First-principles data

Compound	Space group	Method	Volume [Å³ per atom]	lab value
La1 Mg1 Zn1	Pmma	r2SCAN meta-GGA	25.4	-
Ca1 S6 Sr2 U1	P21/c	r2SCAN+rVV10	25.5	-
K2 Pu1 S4 Sb1	P2/m	r2SCAN+rVV10	26.3	-
Sc3NiRh2In3	P-62m	r2SCAN meta-GGA	18.3	-
B6 Ni12 Sr1	R-3m	r2SCAN meta-GGA	10.1	volume = 10.42 Å³/atom (diffraction)
Ni5 Pt2 V2	P-1	r2SCAN meta-GGA	12.1	-
Au1 Pd1 V1	C2/c	r2SCAN meta-GGA	15.4	-
PuSe2I2	P-1	r2SCAN+rVV10	35.0	-
Rb3UPu2Se6	C2/m	r2SCAN+rVV10	31.9	-
B1 Fe4 La1	P6/mmm	r2SCAN meta-GGA	14.0	-
Bi1 Cl14 Rb1	P1	r2SCAN+rVV10	28.8	-
Ir1 Ni3	Pmmn	r2SCAN meta-GGA	11.6	-
MgCu5Zn2	P4/mmm	r2SCAN meta-GGA	12.7	-
Cs2 I6 Li1 Ru1	P-3m1	r2SCAN+rVV10	37.7	-
C9H7BrO2	P1	r2SCAN+rVV10	9.9	volume = 10.38 Å³/atom (100 K, diffraction)
Pr2ScRhO6	P21/c	r2SCAN meta-GGA	12.7	-
TiMn2C	P4/nmm	r2SCAN meta-GGA	12.1	-
B10 Ca1 Gd2 O19	C2	r2SCAN meta-GGA	9.9	-
Au4 Mg1 Si3 Sr2	P-4m2	r2SCAN meta-GGA	20.6	-
As1 Ba6 Cl3 Te2	C2/m	r2SCAN+rVV10	36.4	-
Ac1 Cl4 Li1	I41/a	r2SCAN+rVV10	25.9	-
Eu1 O10 Si3 Y2	P-1	r2SCAN meta-GGA	12.8	-
Pd1 Rh1 Si2 Y1	I-4m2	r2SCAN meta-GGA	16.5	-
TiNiIrZn	I-4m2	r2SCAN meta-GGA	13.3	-
Ba1 Br6 Na1 Y1	P-31c	r2SCAN+rVV10	35.4	-
Ge2 Ni1 Y2	C2/m	r2SCAN meta-GGA	19.7	-
Ag6 Al6 Y1	Immm	r2SCAN meta-GGA	17.6	-
Ag1 Ba1 Ca2 F8	P-1	r2SCAN meta-GGA	15.2	-
Au3 Pd4	Immm	r2SCAN meta-GGA	16.0	-
CeIrSn	P-62m	r2SCAN meta-GGA	21.9	-
Au1 La1 Pb1	P63/mmc	r2SCAN meta-GGA	27.8	-
Al1 C2 Cr3	P63/mmc	r2SCAN meta-GGA	10.9	-